Calculated properties

Li2PtO3 in Fddd, temperature: 300 by r2SCAN meta-GGA => LTC in the direction of easiest heat flow at 300 K from the phonon Boltzmann equation at the r2SCAN level 4.44 W m-1 K-1, κL (avg., isotopically pure, 300 K, r2SCAN-BTE) 4.16 W m-1 K-1, fractional four-phonon contribution to the inverse lifetime of heat-carrying phonons at 300 K from Boltzmann transport theory at the r2SCAN level 15.2 %, Λ50 at 300 K (phonon BTE, r2SCAN) 44.9 nm, κL along a at 300 K (BTE, r2SCAN) 3.84 W m-1 K-1, lattice thermal cond. κ_latt ∥ b (T = 300 K, r2SCAN, Boltzmann eq.) 4.44 W m-1 K-1
Be6SiS8 in P-42m, temperature: 300 by Boltzmann equation in PET-MAD, on a structure that the potential relaxed and DFT didn't => relative weight of the Wigner coherence term in κ_lat at 300 K (BTE with an ML interatomic potential) 0.85 %, relative contribution of four-phonon processes to the scattering of heat-carrying modes at 300 K, from the Boltzmann transport equation with a machine-learned potential 3.5 %, phonon MFP at 50% of cumulative κL at 300 K from the Boltzmann transport equation with an MLIP 172.1 nm, a-axis lattice thermal conductivity at 300 K (BTE, machine-learned potential) 53.47 W m-1 K-1, MLIP-BTE κl ∥ b at 300 K 53.47 W m-1 K-1, lattice thermal conductivity along [001] at 300 K obtained by solving the BTE with MLIP force constants 56.70 W m-1 K-1
CuMgInTe3 in Cm by AMSET without the carriers' screening of phonons (r²SCAN's bands fitted to HSE06's, with spin-orbit coupling) => ratio of POP to total scattering rate for holes in the pristine crystal at T = 600 K 94 %, AMSET peak σS² along the most favorable axis divided by σS² along the least favorable axis at equal p-type doping and 600 K 2.9, (S²σ)_max for hole doping along the highest-PF axis (AMSET, T = 600 K) 28.2 μW/(cm K²), p-type conductivity at p = 10¹⁹ cm⁻³ and 600 K (AMSET) 41 S/cm, μh (p = 10¹⁹ cm⁻³, 600 K, AMSET) 26 cm² V⁻¹ s⁻¹
TiTaNb2 in Fm-3m by r2SCAN meta-GGA => formation energy per atom 0.0 eV atom⁻¹
Cd2NiMnO4 in P2/c, temperature: 300, mass of: Mn, mass: 207.0 by Boltzmann equation in r²SCAN+U, with Mn's mass set to 207 => mean phonon Γ/ω at 300 K (r2SCAN+U BTE, atomic mass of one species altered) 4.46 %, 4ph share of the total scattering rate of heat-carrying phonons at 300 K (r2SCAN+U phonon BTE, mass substitution on one element) 7.6 %, mean free path above which phonons carry half of the heat at 300 K (Boltzmann transport equation, r²SCAN+U, altered mass for one element) 52.6 nm
CuRu3O12 (copper ruthenium oxide) in #161 by r²SCAN+U (remark: the magnetic order is undecided) => magnetization M 0.1 μB/atom
Hf2NH2 in #164 by DFT (PBEsol) => calculated VBM–CBM gap 0.0 eV
hematite (Fe2O3), pH: 0, window: pH by a Pourbaix diagram (r²SCAN+U, with tabulated energies of ions and oxides) => aqueous decomposition free energy ΔG_pbx at 1.23 V and pH 0 0.15 eV atom⁻¹, fraction of non-O, non-H atoms dissolved or released as gas at pH 0 and 1.23 V 100 %, PBR based on oxygen-containing solid products (pH 0, 1.23 V) 0.0, lowest pH at which it is stable in water at 1.23 V 2.1, highest pH at which it is stable in water at 1.23 V 14